crystal & space group & lab value & functional & V/N [Å³ per atom] \\
\hline
KB$_{6}$ (potassium hexaboride) & Pm$\bar{3}$m & - & r2SCAN & 10.7 \\
Bi4 Hf1 & P4/mcc & - & r²SCAN+rVV10 & 30.3 \\
In1 Na1 Se4 Sn1 & I$\bar{4}$ & - & HSE06 & 32.6 \\
Mg1 O11 Ti5 & Cmc2$_{1}$ & - & r2SCAN & 11.8 \\
S3 Sb1 Sc1 & P2$_{1}$/m & - & r2SCAN & 24.2 \\
Ca$_{2}$SnO$_{4}$ (dicalcium stannate) & Pbam & volume 13.02 Å³/atom (diffraction) & r²SCAN+rVV10 & 12.9 \\
In3 Te2 & R$\bar{3}$m & - & r2SCAN & 32.5 \\
ZnAlPSe & R3m & - & r²SCAN+rVV10 & 21.3 \\
triclinic bismuth orthotantalate & - & BiTaO4 (Pnna): volume 13.72 Å³/atom (diffraction) & r2SCAN & 13.6 \\
RbB6 & Pm-3m & - & r2SCAN & 11.1 \\
Ge1 Ni7 & Fm$\bar{3}$m & - & r2SCAN & 10.8 \\
Hf1 P2 Sr1 & R$\bar{3}$m & - & r2SCAN & 22.7 \\